1. Fe₂Pt₂Ni₃ (space group C2/m, monoclinic), (100) surface, 12.2 Å thick film: BEEF-vdW magnetic moment per atom 1.22 Bohr magnetons per atom
2. Fe3As (space group P63/mmc), (0001) surface, 8.4 Å film: r²SCAN electronic density of states near the Fermi level (within about 0.2 eV) 0.705 states/eV per atom, spin polarisation near the Fermi level -34.34 %, maximum spin magnetic moment on a single atom 2.968 Bohr magnetons
3. LiCdTi₂Al₂Ga₂ (space group Fmm2, orthorhombic): HISS volume 15.8 Å³ per atom
4. Y₅N (space group R3̄m, rhombohedral): GGA-PBEsol electronic density of states near the Fermi level (within about 0.2 eV) 1.031 states/eV per atom, Voigt–Reuss–Hill shear modulus 27.79 GPa, modulus of elasticity (Hill average) 71.51 GPa, C11 116.0 GPa, C12 40.49 GPa, C13 19.11 GPa
5. Sr₃Zn₈Ga₃ (space group C2/m, monoclinic), V(Zn)× (6-fold site), calculated in a cell of 28 atoms: GGA-PBEsol electronic density of states near the Fermi level (within about 0.4 eV) 0.427 states/eV per atom
6. Rh₅Co (space group P3̄m1, trigonal): r2SCAN+rVV10 electronic density of states near the Fermi level (within about 0.2 eV) 1.190 states/eV per atom, spin polarisation near the Fermi level -12.73 %, maximum spin magnetic moment on a single atom 2.168 Bohr magnetons
7. TaWC (space group P3̄m1, trigonal), V(C)× (next to 6 Ta), 48 atoms per supercell, pure elements as reference: HSE (remark: doubtful: it includes the strain energy of another functional's geometry) defect formation enthalpy ΔHf 3.51 eV
8. HfZrTi2N4 (space group P4mm), (110) surface, 8.8 Å film: r2SCAN+rVV10 WF 2.27 eV
9. NbCrPt14 (space group P-1): r²SCAN (remark: doubtful) volume 15.3 Å³ per atom
10. Ag₂Cu₄AsPS₈ (space group Pm, monoclinic): HSEsol median energy of optical transitions 5.647 eV
11. CdSn₅Se₆ (space group C2/m, monoclinic), (010) surface, 6.3 Å thick film: GGA-PBEsol WF 4.41 eV
12. FePdAl₂ (space group P4/mmm, tetragonal): GGA-PBEsol volume 12.6 Å³ per atom
13. LaYSbBi (space group R3m), Zr substituting for La, 25% Zr: r²SCAN unit-cell parameter a 4.490 Å, c-axis length 21.94 Å, ⟨d⟩ from the doped site to its 6 NNs 3.096 Å, relative change in volume per atom -4.350 %
14. indium gallium zinc oxide (space group Cm, monoclinic): GGA-PBEsol lowest photon energy hν with α ≥ 10 μm⁻¹ 3.217 eV, R(589 nm) 14.82 %, refractive index at 589 nm 2.235, extinction coefficient k at 589 nm 0.177, refractive index at 193 nm 2.218, extinction coefficient k at 193 nm 0.625
15. RuCo₃Si₈ (space group Fmmm, orthorhombic), V(Co)× (site 1 of 2), 24 atoms per supercell, pure elements as reference: PET-OMat-S (machine-learned potential) defect formation enthalpy ΔHf 1.86 eV
16. SrIr₂Ge₂ (space group I4/mmm, tetragonal), Pt(Ir), 1 in every 10 substituted: r2SCAN+SOC electronic density of states near the Fermi level (within about 0.4 eV) 0.278 states/eV per atom
17. ordered Cs₀.₅Rb₀.₅Na₂As₀.₅P₀.₅ (space group C2, monoclinic): r²SCAN enthalpy of formation -0.46 eV atom⁻¹
18. Cd2ZnSeTe2 (space group Cm), (010) surface, 4.4 Å film: DFT-LDA EA 3.41 eV
19. HfSSe (space group Cm, monoclinic): rev-vdW-DF2 computed band gap Eg 0.52 eV
20. GaAl₂N₃ (space group Cc, monoclinic), (010) surface, 14.1 Å thick film: rev-vdW-DF2 E_vac − E_VBM 5.88 eV
21. ordered Ga₀.₂₅Al₀.₇₅P (space group Pmm2, orthorhombic), Zn(Al) (site 1 of 2), 1 in every 12 substituted: r²SCAN unit-cell parameter a 3.868 Å, b-axis length 7.726 Å, c-axis length 5.457 Å, ⟨d⟩ from the doped site to its 4 NNs 2.366 Å, relative change in volume per atom -0.185 %
22. TiFeTe (space group F4̄3m, cubic), Te(Ti)×, 48 atoms per supercell, pure elements as reference: DFT-LDA (remark: doubtful: it includes the strain energy of another functional's geometry) defect formation enthalpy ΔHf 3.53 eV
23. Zr₄NiGa (space group P4/mcc, tetragonal): HSE volume 19.4 Å³ per atom
24. Cu2ZnSnS4 (space group I-42m): r²SCAN volume 19.8 Å³ per atom [experiment: Cu2ZnSnS4 (I-4): volume 20.02 Å³/atom (293 K, diffraction)]
25. Ca₂Pd₃Ag (space group R3̄m, rhombohedral): GGA-PBEsol compression modulus 99 GPa
26. Ta₂GaC MAX phase (space group P6₃/mmc, hexagonal), Li(Ta), 1 in every 16 substituted: r²SCAN ΔE_sub 1.04 eV
27. Nb2RuAl3 (space group P63/mmc): r²SCAN volume 15.5 Å³ per atom
28. RbCl₂F (space group P4/mmm, tetragonal), Liᵢ×, calculated in a cell of 32 atoms: HSE maximum atomic displacement in the host lattice 2.133 Å
29. Ta₁₀Ge₇ (space group P3̄1m, trigonal): r²SCAN enthalpy of formation -0.34 eV atom⁻¹
30. TiCu₂ (space group P6₃/mmc, hexagonal), (101̄0) surface, 4.2 Å thick film: GGA-PBEsol WF 3.88 eV
31. YIrGa (space group Pnma), (001) surface, 15.4 Å film: HSE computed band gap Eg 0.00 eV
32. SnGeBi₂Se₅ (space group Cm, monoclinic), (010) surface, 5.8 Å thick film: GGA-PBEsol γ_surf 0.16 J m⁻²